Simulation summary

[DFT (PBEsol)] GaAlN2 in P3m1: static dielectric constant = 9.4
[PBE0@PBE] HfGeZr2S8 in P-42m: calculated band gap = 2.51 eV
[RPBE] GaAs (remark: doubtful: the gap is so narrow that the bands may be crossed or inverted): calculated band gap = 0.04 eV [expt.: band gap 1.43 eV (zincblende)]
[DFT (PBEsol)] Al3P2As in P3m1, on the lattice of Ga3P2As (remark: without LO-TO splitting): highest zone-center phonon = 441 cm-1
[PBE+U] monoclinic NiFe3P4O16 in Pm: magnetic moment = 0.17 μB/atom
[DFT (PBEsol)] L12 Ni3Fe in Pm-3m (remark: without LO-TO splitting): highest zone-center phonon = 286 cm-1
[MS2] rhombohedral AlIn2ScO6 in R3: electron effective mass = 0.30 m_e
[MACE-MPA-0 (machine-learned potential)] antiperovskite SnYb3O: shear modulus (Hill average) = 54.68 GPa, Young's modulus (Hill average) = 129.6 GPa, elastic constant C11 = 130.8 GPa, elastic constant C12 = 37.40 GPa, elastic constant C44 = 60.77 GPa, Poisson's ratio (Hill average) = 0.185
[DFT (PBEsol)] NiCu2Al in F-43m, at 1.5 GPa: lowest optical phonon at the zone centre (negative if imaginary) = 177.5 cm⁻¹
[rev-vdW-DF2] tetragonal ordered Hf0.5Zr0.5N in P4/mmm, uniaxial [100] strain of +2%: calculated band gap = 0.00 eV
[rigid-ion Morse (force field)] cubic TiSrO3 in Pm-3m: shear modulus (Hill average) = 96.33 GPa, Young's modulus (Hill average) = 242.8 GPa, elastic constant C11 = 255.1 GPa, elastic constant C12 = 125.9 GPa, elastic constant C44 = 125.9 GPa [expt.: shear modulus 115 GPa, Young's modulus 267 GPa, C11 316 GPa (cubic perovskite), C12 100.64 GPa (cubic, single crystal, 298 K), C44 125 GPa (cubic perovskite, resonant ultrasound spectroscopy)]
[rigid-ion Morse (force field)] orthorhombic ZrO2 in Pca21, -2% (001) biaxial strain: volume = 11.1 Å³/atom [expt.: unstrained ZrO2 (Pca21): volume 11.28 Å³/atom (diffraction)]
[DFT (PBE)] monoclinic AlY3N4 in Cm: calculated band gap = 1.81 eV
[DFT (PBEsol)] rhombohedral FeBiSc2O6 in R3, under biaxial strain of +4.5% in the (11-20) plane, other dimensions fixed: magnetic moment = 0.50 μB/atom
[rev-vdW-DF2] monoclinic SnBr4 in P21/c, at 4 GPa: electron effective mass = 0.39 m_e
[DFT (PBEsol)] α′-FeCo (remark: without LO-TO splitting): highest zone-center phonon = 248 cm-1
[DFT (PBE)] La2YLuO6 in P3m1, -3% biaxial strain in the (0001) plane: hole mass (harmonic mean over directions) = 1.651 m_e, energy relative to the unstrained cell = 20.83 meV/atom, mean in-plane stress, positive in tension = -7.713 GPa
[DFT (PBEsol)] orthorhombic TaTiGe2 in Pmm2, -2% (100) biaxial strain (remark: doubtful): energy relative to the unstrained cell = 7.568 meV/atom
[DFT (PBE)] Mo3C2P in R32, +1% biaxial strain in the (0001) plane: volume = 12.0 Å³/atom
[DFT (PBEsol)] rhombohedral Cu2S in R-3m: lattice constant a = 6.973 Å, lattice constant c = 8.350 Å, density = 4.510 g/cm³, mean distance to the nearest neighbour = 2.179 Å [expt.: Cu2S (chalcocite, P21/c): density 5.6 g/cm³ (293 K)]
[PBE+U] orthorhombic Co2GdSiC in Cmcm: largest spin moment on one atom = 6.880 μB
[DFT (r2SCAN)] Ba2LaTaO6 in R-3, +1.5% biaxial strain in the (0001) plane: energy relative to the unstrained cell = 5.203 meV/atom, mean in-plane stress, positive in tension = 3.374 GPa
[DFT (PBEsol)] tetragonal GeScGaSe4 in I-4m2: density of states within about 0.2 eV of the Fermi level = 0.285 states/eV per atom
[SevenNet-l3i5 (machine-learned potential)] GeSb2O6 in R3, on the lattice of SnSb2O6: bulk modulus = 33 GPa